Crystal  Space group  Case  expt.  Theory  Remark  Result
VClF2  P4_2/mnm  -  -  r²SCAN+U  -  volume 15.0 Å³ per atom
Mg2(BO3)F  Pna2_1  -  -  r²SCAN+U  -  energy of formation -3.14 eV per atom
CsInS2  I4/mcm  -  -  PBE  -  density 4.06 g/cm³; energy above competing phases 70 meV/atom; cohesive energy 3.20 eV/atom
TiCrSi  P4/nmm  -  -  PBE  -  density 5.12 g/cm³; cohesive energy 5.18 eV/atom; states at Fermi level 0.91 per eV per atom
NbRhPt  Pnma  spin polarization neglected  -  r2SCAN  -  energy of formation -0.61 eV per atom
quartz-type beryllium fluoride  P3_121  -  BeF2 (amorphous, glass): density 1.99 g/cm³  HSE06  -  computed least direct gap 10.82 eV; density 2.25 g/cm³; energy above competing phases -1999 meV/atom
Cr(SO4)Cl  C2/c  -  -  r²SCAN+U  -  computed band gap 2.32 eV
SrCaAuN  Cmcm  -  -  r2SCAN  -  density 6.49 g/cm³; energy above competing phases -26 meV/atom; cohesive energy 3.89 eV/atom; states at Fermi level 0.09 per eV per atom
sodium thioantimonate  R3c  -  Na3SbS4 (P-421c): volume 23.39 Å³/atom (diffraction)  PBE  -  volume 24.1 Å³ per atom
brownmillerite-type Sr2MnAlO5  -  -  -  r²SCAN+U  -  energy of formation -2.98 eV per atom
BaAu4Ga4  I422  -  -  r2SCAN  -  volume 22.7 Å³ per atom
TaCo2RhH  P4/mmm  -  -  r2SCAN  -  computed band gap 0.00 eV
Cs2NiPdCl6  P4/mmm  -  -  r²SCAN+U+rVV10  -  volume 24.4 Å³ per atom
UIr2BeSi  P4/nmm  -  -  r2SCAN  -  volume 15.6 Å³ per atom
SrCu2O2  I41/amd  gap: HSE06, wavelength: 589, thickness: 500  -  an independent-particle absorption spectrum (r²SCAN, shifted to HSE06's gap)  -  computed height of the onset of absorption above the band gap 0.01 eV; spread of the onset of absorption between polarisations 0.14 eV; absorption coefficient at 589 nm 0.00 per μm; limiting solar efficiency of a film 500 nm thick 2.8 %; refractive index at 589 nm 2.35; birefringence at 589 nm 0.078
BaCo2(PO4)2  R-3  -  volume 12.15 Å³/atom (298 K, diffraction)  r²SCAN+U  -  volume 12.2 Å³ per atom
FeIr  P-6m2  -  -  r2SCAN  -  volume 13.2 Å³ per atom
LuOs3B2  P6/mmm  -  -  r2SCAN  -  shear modulus 138 GPa; Young's modulus 355 GPa
K3O(N3)  P21/c  -  -  r²SCAN+rVV10  -  volume 19.4 Å³ per atom
CoMn2OsO6  P21/c  -  -  r²SCAN+U  -  net moment 1.10 μB per atom
Mo2GaC MAX phase  P63/mmc  compare: mixture  band gap 0 eV (MAX phase, a metal, no gap)  LDA  -  computed band gap in LDA 0.00 eV
LiFeS2  P1  -  -  r2SCAN  -  energy of formation -0.91 eV per atom
Tl3W2Cl9  R3m  -  -  r²SCAN+rVV10  -  density 6.14 g/cm³; energy above competing phases 36 meV/atom; cohesive energy 3.68 eV/atom
CsCr5S8  C2/m  -  -  PBE  -  largest atomic moment 2.62 μB; magnetisation 0.00 T; lead of parallel spins over the best other order -40 meV per magnetic atom
Eu2SiN3H  Immm  -  -  r2SCAN  -  largest atomic moment 6.23 μB; magnetisation 1.74 T; size of the spin polarisation at Fermi level 100 %; lead of parallel spins over the best other order 26 meV per magnetic atom
chalcopyrite TlAgTe2  -  -  TlAgTe2 (phase not stated): formation enthalpy -71.5 kJ/mol (298 K, EMF)  r²SCAN+rVV10  -  energy of formation -0.12 eV per atom
CrMnP  P-62m  -  -  r2SCAN  -  volume 13.1 Å³ per atom
Zr5Pb3B  P6_3/mcm  -  -  r2SCAN  -  energy of formation -0.55 eV per atom
Ta2Co2In  P4/mbm  -  -  r2SCAN  -  volume 15.3 Å³ per atom
Cs2LuScO4  P-3m1  -  -  r2SCAN  -  density 6.73 g/cm³; energy above competing phases 74 meV/atom; cohesive energy 5.43 eV/atom
Sr2CoInO5  Ima2  -  -  r2SCAN  the magnetic order is undecided  net moment 0.34 μB per atom
CsScO2  Cmce  -  -  r2SCAN  -  volume 22.2 Å³ per atom